ordered CaSn0.5Ge0.5Te2 in P2/m by HSE → density 5.179 g/cm³, mean distance to the nearest neighbour 3.115 Å, lattice constant a 7.705 Å, lattice constant b 4.444 Å, lattice constant c 7.757 Å, β of the conventional cell 109.3 °
ordered Mg0.25Zn0.75SiAs2 in P1 by GGA-PBEsol → formation energy -0.19 eV per atom
Ta2CB in P-6m2 by HSE → bulk modulus 238 GPa
La2SbSe in R-3m, on the lattice of La2AsSe by HSE → computed band gap 0.00 eV
HfGe3O8 in Cmmm by HSE → computed smallest direct gap 3.864 eV
güggenite (MgCu2O3) by PBEsol+DMFT → largest lasting moment of a d shell in the paramagnet 0.852 μB, largest instantaneous moment of a d shell 0.936 μB
MgPb2I6 in C2/m, +1.5% uniaxial strain along [010] by r2SCAN+D3(BJ) → longest distance from Mg to its first shell of neighbours 3.015 Å, mean transverse strain -0.431 %
Y2ZrScP2 in Immm, +0.8% isotropic strain within the (001) plane by r2SCAN+D3(BJ) → density of states within about 0.2 eV of the Fermi level 1.051 states/eV per atom, energy relative to the unstrained cell 1.421 meV/atom, mean in-plane stress, positive in tension 1.403 GPa
ordered HgS0.6Te0.4 in I-4m2 by Stillinger-Weber (force field) → shear modulus (Hill average) 16.86 GPa, Young's modulus (Hill average) 45.78 GPa, elastic constant C11 70.97 GPa, elastic constant C12 39.07 GPa, elastic constant C13 47.36 GPa, elastic constant C33 74.48 GPa
ZrS2 (zirconium disulfide) in R-3m, -3% isotropic strain within the (0001) plane by r2SCAN+D3(BJ) → energy relative to the unstrained cell 22.99 meV/atom, mean in-plane stress, positive in tension -5.462 GPa
Gd2S3-type yttria by r²SCAN (remark: without LO-TO splitting) → highest zone-center phonon frequency 598 cm⁻¹ [measured: Y2O3 (Ia-3): highest zone-centre phonon 592 cm⁻¹ (powder, Raman)]
NaMg3ZnPAs2 in Pmm2 by r²SCAN (remark: without LO-TO splitting) → highest zone-center phonon frequency 339 cm⁻¹
Sc6InYN8 in R3m by GGA-PBEsol → lowest optical phonon at the zone centre (negative if imaginary) 72.06 cm⁻¹, mean lattice thermal conductivity at 300 K 12.05 W/(m K), lattice thermal conductivity across the c axis at 300 K 13.73 W/(m K), lattice thermal conductivity along the c axis at 300 K 8.694 W/(m K), mean lattice thermal conductivity at 300 K with a single isotope of each element 12.06 W/(m K)
ordered ZrIn0.5Ga0.5 in P4/mmm by HISS → volume 20.1 Å³ per atom
ordered In0.8Al0.2As0.8Sb0.2 in R3m by r2SCAN+D4 (remark: doubtful: the gap is so narrow that the bands may be inverted) → mean electron effective mass 0.02 electron masses
SrAgPtSi2 in I-4m2 by HSE → lowest optical phonon at the zone centre (negative if imaginary) 75.88 cm⁻¹
layered perovskite K2SrTa2O7, pressurized to 3 GPa by r2SCAN+SOC → volume 14.0 Å³ per atom [measured: K2SrTa2O7 (I4/mmm) at ambient pressure: volume 14.42 Å³/atom (diffraction)]
VRu3 in Pm-3m by GGA-PBEsol → elastic constant C44 200.4 GPa, Poisson's ratio (Hill average) 0.287, longitudinal speed of sound in a polycrystal 6.780 km/s, transverse speed of sound in a polycrystal 3.707 km/s, elastic Debye temperature 519.9 K
La3P2S in Immm by MACE-MPA-0 (machine-learned potential) → bulk modulus 75 GPa
Hg3ZnSTe3 in R3m by LDA → shear modulus (Hill average) 15.40 GPa, Young's modulus (Hill average) 42.00 GPa, elastic constant C11 77.30 GPa, elastic constant C12 43.51 GPa, elastic constant C13 33.75 GPa, elastic constant C33 83.83 GPa
B3N2As in R32 by GFN1-xTB (tight binding) (remark: doubtful: it relaxed to a cell whose proportions differ from the given one's by over 8%) → bulk modulus 75 GPa
BiSbO3 in Pna2_1 by SevenNet-l3i5 (machine-learned potential) → formation energy -1.28 eV per atom
AgRhPdZn in F-43m by OFR2 → formation energy -0.08 eV per atom
ordered AuGaTe1.5Se0.5 in C2 by vdW-DF3-opt2 → volume 29.0 Å³ per atom